{"compound": "Ga1 In1 O4 Zn1", "space_group": "R3m, No. 160", "system": "at 5 GPa", "method": "GGA-PBEsol", "remark": "without LO-TO splitting", "highest phonon wavenumber at q = 0 (without LO–TO splitting) [cm-1]": 653}
{"compound": "Ba4 Cd2 P1 Sb3", "space_group": "Cm, No. 8", "system": "on the lattice of Ba4Zn2Sb3P", "method": "r2SCAN+rVV10", "calculated band-gap energy [eV]": 0.6}
{"compound": "PdTe5", "space_group": "P2/m", "method": "SCAN", "remark": "doubtful: it includes the strain energy of another functional's geometry", "formation energy from the elements [eV atom⁻¹]": -0.2}
{"compound": "PtPbBiO6", "space_group": "P312", "method": "HSE03", "B_0 [GPa]": 108}
{"compound": "Cd2 Ga1 Li1 S4", "space_group": "I-42m, No. 121", "system": "+1.5% biaxial strain in the (001) plane", "method": "HSE03", "remark": "without LO-TO splitting", "highest phonon wavenumber at q = 0 (without LO–TO splitting) [cm-1]": 338}
{"compound": "Cd3 Pb1 Se6 Zn2", "space_group": "Cm, No. 8", "method": "HSE", "formation energy from the elements [eV atom⁻¹]": -0.7}
{"compound": "Mg1 Rh4 Zn3 Zr4", "space_group": "I4mm, No. 107", "system": "-2.4% uniaxial strain along [001]", "method": "LDA", "density of states N(E) averaged over approximately E_F ± 0.4 eV [states/eV per atom]": 0.632}
{"compound": "Fe1 Ga5 La1", "space_group": "P4/mmm, No. 123", "method": "r²SCAN", "remark": "not the ground state; doubtful", "density ρ [g/cc]": 6.915, "average nearest-neighbor distance [Å]": 2.651, "unit-cell edge length a [Å]": 4.310, "c-axis length [Å]": 7.023, "average Fe-site bond length (8 nearest neighbors) [Å]": 2.492}
{"compound": "Al1 Te1", "space_group": "Fm-3m, No. 225", "method": "HISS", "calculated band-gap energy [eV]": 0.0}
{"compound": "I1 Li1", "space_group": "P6_3/mmc, No. 194", "method": "GGA-PBEsol", "remark": "doubtful: two programs disagree under PBEsol", "min. optical phonon freq. at Γ (imag. as negative) [cm-1]": 12.44}
{"compound": "Ba1 Bi1 O6 Sb1 Sr1", "space_group": "Cm, No. 8", "method": "r2SCAN+D3(BJ)-ATM", "calculated band-gap energy [eV]": 2.4}
{"compound": "Li2 O4 Rb2 Si1", "space_group": "C2/m, No. 12", "method": "MACE-MPA-0 (machine-learned potential)", "remark": "without LO-TO splitting", "highest phonon wavenumber at q = 0 (without LO–TO splitting) [cm-1]": 749}
{"compound": "Ir1 Mg1 Zn2", "space_group": "Fm-3m, No. 225", "method": "HSE", "remark": "doubtful: it includes the strain energy of another functional's geometry", "formation energy from the elements [eV atom⁻¹]": -0.3}
{"compound": "Ca1 F6 Ti1", "space_group": "Fm-3m, No. 225", "method": "LDA", "mean atomic volume [Å³ per atom]": 17, "experiment": "Ca1 F6 Ti1 (R-3m): volume = 16.99 Å³/atom (diffraction)"}
{"compound": "Ge3 Se4 Sn1", "space_group": "P3m1, No. 156", "method": "r2SCAN+rVV10", "remark": "doubtful: it relaxed to a cell whose proportions differ from the given one's by over 8%", "formation energy from the elements [eV atom⁻¹]": -0.2}
{"compound": "B1 Co1", "space_group": "Cmcm, No. 63", "method": "r2SCAN+rVV10+SOC", "density of states N(E) averaged over approximately E_F ± 0.2 eV [states/eV per atom]": 0.323, "average Fermi velocity [10⁵ m/s]": 3.306}